{"formula": "AlPS2Se", "sg": "C2/m, #12", "xc": "rVV10", "highest phonon frequency at q = 0 for the cell used in the calculation [1/cm]": 477.3, "ΔH_mix relative to AlPSe3 (C2/m) and AlPS3 (C2/m) [meV atom⁻¹]": 30.68}
{"formula": "GeMg2O4", "sg": "P-3m1, #164", "xc": "SevenNet-l3i5 (machine-learned potential)", "bulk modulus K [GPa]": 108, "experimental value": "GeMg2O4 (Pnma): bulk modulus 120 GPa (Brillouin spectroscopy)"}
{"formula": "scheelite-type BaMoO4", "sg": "I41/a, #88", "case": "-0.75% biaxial strain in the (001) plane", "xc": "revTPSS", "calculated min. direct gap [eV]": 4.257, "experimental value": "unstrained BaMoO4 (scheelite, I41/a): optical gap 4.3 eV (powder, solid-state synthesis at 900 C, crystallite size 154 nm, UV-Vis absorption)"}
{"formula": "C6MoNbW4", "sg": "P-6m2, #187", "xc": "PBEsol", "remark": "doubtful", "300 K lattice-scattering resistivity along c [uOhm cm]": 100.1}
{"formula": "ZrGe", "sg": "Cmcm", "xc": "MACE-MPA-0 (machine-learned potential)", "remark": "without LO-TO splitting", "ω_max(Γ) [1/cm]": 243}
{"formula": "As4In5Sb", "sg": "R3m, #160", "xc": "PBEsol", "bulk modulus K [GPa]": 52}
{"formula": "Al3GaSc2", "sg": "R-3m, #166", "xc": "MACE-MPA-0 (machine-learned potential)", "single-crystal elastic constant C44 [GPa]": 66.96, "VRH Poisson's ratio": 0.224, "aggregate compressional wave velocity VP [km/s]": 7.077, "transverse acoustic velocity vT in polycrystalline form [km/s]": 4.223, "Debye temperature (elastic) [K]": 530.7}
{"formula": "Al4As3Sb", "sg": "Pmm2, #25", "xc": "PBEsol", "remark": "doubtful", "hole eff. mass (directional harmonic avg.) [m₀]": 0.356}